Calculated properties

| formula | symmetry | observed | method | result |
|---|---|---|---|---|
| tetragonal Ba2Pd4GaSn3 intermetallic | P-4m2 | - | r2SCAN meta-GGA | width of the hyperbolic frequency range 0.00 eV; interband ε2 averaged over 800–2500 nm 38 |
| tetragonal NaGdMo2O8 (sodium gadolinium molybdenum oxide) | I-4 | - | r2SCAN meta-GGA | Gd local moment 6.90 μ_B |
| orthorhombic BaPtCuIn5 intermetallic | Imm2 | - | r2SCAN meta-GGA | N(EF) 0.33 per eV per atom |
| monoclinic C32H30Cl2N6Pd | C2 | - | r²SCAN+rVV10 | Vzz(Cl) 13.1 ×10²¹ V/m²; (Vxx − Vyy)/Vzz at the Cl site 0.14; modulus of the chlorine nuclear quadrupole coupling e²Qq/h 26.0 MHz; highest Cl NQR frequency 13.0 MHz |
| hexagonal TiPd3 intermetallic | P63/mmc | TiPd3 (Pm-3m): volume 13.94 Å³/atom (diffraction) | r2SCAN meta-GGA | volume per atom 14.8 Å³ per atom |
| monoclinic AlB12C2 | Cm | - | r2SCAN meta-GGA | magnetic moment 0.00 μB per atom |
| trigonal PbMgNiF6 (lead magnesium nickel fluoride) | P-31c | - | HSE06 hybrid DFT | calculated energy gap 5.99 eV |
| tetragonal CaRu2Ga2B (calcium ruthenium gallium boride) | P4/mmm | - | r2SCAN meta-GGA | volume per atom 15.9 Å³ per atom |
| monoclinic Sr2CrMoO6 (strontium chromium molybdenum oxide) | C2/m | - | r²SCAN+U | antiferromagnetic transition temperature 242 K; magnetic ordering temperature in the mean-field approximation 337 K; Weiss constant θ -282 K; bandwidth of the spin-wave dispersion 131 meV; maximum spin wave speed c_max 29 km/s; smallest spin wave velocity 20 km/s |
| triclinic CuMgP2O7 | P-1 | - | r2SCAN meta-GGA | effective electron mass at 7° to the b* axis 13 m0 |
| monoclinic SrCa5Bi6 intermetallic | P2/m | - | r²SCAN+rVV10 | reflectance at a wavelength of 450 nm 31 %; reflectance at a wavelength of 550 nm 47 %; reflectance at a wavelength of 633 nm 55 %; reflectance at a wavelength of 650 nm 55 % |
| monoclinic InTeF | P21/m | - | r²SCAN+rVV10 | elastic constant C44 4.6 GPa; elastic constant C55 9.9 GPa; elastic constant C66 1.1 GPa; elastic constant C15 -0.9 GPa; elastic constant C25 0.7 GPa; elastic constant C35 2.0 GPa |
| orthorhombic BaSr2WN4 (barium strontium tungsten nitride) | Pbca | - | r²SCAN shifted to the HSE06 gap | refractive index in the long-wavelength limit 2.26; high-frequency relative permittivity 5.10; refractive index at 589 nm 2.37; optical birefringence (λ → ∞) 0.045; birefringence Δn at 589 nm 0.052; Abbe number (νd) 15 |
| brannerite-type MnV2O6 | C2/m | - | r²SCAN+U | mh* (33° from c) 0.83 m0; hole effective mass at 33° from the normal to the bc plane 1.3 m0; hole effective mass along the b axis 9.6 m0 |
| monoclinic Se | Cc | - | r²SCAN+rVV10 | elastic constant C44 2.5 GPa; elastic constant C55 4.0 GPa; elastic constant C66 3.9 GPa; elastic constant C15 0.2 GPa; elastic constant C25 1.6 GPa; elastic constant C35 -3.7 GPa |
| C10H24Cl2GeP2 | C2/c | - | r²SCAN+rVV10 shifted to the HSE06 gap | refractive index along the b axis at 589 nm 1.79; n (λ = 589 nm, E at 32° to a) 1.82; principal index of refraction at λ = 589 nm with vibration direction 56° from c 1.87 |